Calculated properties

Crystal; Symmetry; Case; Theory; Remark; Result; expt.
wolframite indium orthoniobate; -; -; BLYP; -; "calculated widest gap near the Fermi level 3.150 eV; calculated gap between filled and empty levels 3.150 eV"; -
zinc(II) sulfide; P3m1; point defect Ta_{Zn} (site 2 of 8), 1-in-24 replacement; r2SCAN+D3(BJ)-ATM; doubtful: the moment doesn't fit the electron count, so bands are partly filled on this k-mesh; "calculated widest gap near the Fermi level 1.479 eV; calculated gap between filled and empty levels 0.000 eV"; undoped ZnS (F-43m): band gap = 3.7 eV (295 K, optical transmission)
Tl3SCl; C2/m; neutral point defect V_{Tl} (next to 3 Cl and 1 S), supercell of 30 atoms; HSE06 hybrid DFT; -; "calculated widest gap near the Fermi level 0.617 eV; calculated gap between filled and empty levels 0.000 eV"; -
Cd4Hg3SeTe6; P1; neutral Te vacancy (site 3 of 6), 28-atom cell; HSE12; -; "calculated widest gap near the Fermi level 1.577 eV; calculated gap between filled and empty levels 1.577 eV"; -
Cs2ScTlI6; R-3; point defect Se_{I}, 1-in-18 replacement; revPBE0; doubtful; calculated widest gap near the Fermi level 1.975 eV; -
Cd2Hg3S3Se2; Imm2; neutral point defect V_{Se} (site 1 of 2), supercell of 30 atoms; HSE06 hybrid DFT; -; "calculated widest gap near the Fermi level 1.443 eV; calculated gap between filled and empty levels 1.443 eV"; -
TiWO5; Pmm2; Nb substituting for W, 12.5% Nb; HSE06 hybrid DFT; -; "calculated widest gap near the Fermi level 1.405 eV; calculated gap between filled and empty levels 0.000 eV"; -
Sn2Ge5Se2Te5; Cm; neutral point defect Sn_{Ge} (site 4 of 5), supercell of 42 atoms; HSE06 hybrid DFT; -; "calculated widest gap near the Fermi level 0.645 eV; calculated gap between filled and empty levels 0.645 eV"; -
Ba2InSbSe5; P2_1; point defect Br_{Se} (next to 1 In and 2 Sb), 1-in-20 replacement; HSE06 hybrid DFT; doubtful: the cells may differ in a second way, such as a distortion that only some of them made, so their differences needn't come from the stated change; "calculated widest gap near the Fermi level 1.294 eV; calculated gap between filled and empty levels 0.000 eV"; undoped Ba2InSbSe5 (Cmc21): band gap = 1.92 eV (powder)
cubic aluminium nitride; F-43m; point defect Hf_{Al}, Hf doping level: 3.7%; HSE06 hybrid DFT; -; "calculated widest gap near the Fermi level 4.327 eV; calculated gap between filled and empty levels 0.000 eV"; undoped AlN (zincblende, F-43m): band gap = 5.34 eV
Sc2S3; Fddd; -; DD-r2SCANH; -; "calculated widest gap near the Fermi level 2.231 eV; calculated gap between filled and empty levels 2.231 eV"; band gap = 2.8 eV
Ca2MnSbO6; C2/m; neutral point defect V_{Sb}, supercell of 40 atoms; DFT (PBEsol); not the ground state; "calculated widest gap near the Fermi level 0.308 eV; calculated gap between filled and empty levels 0.000 eV"; -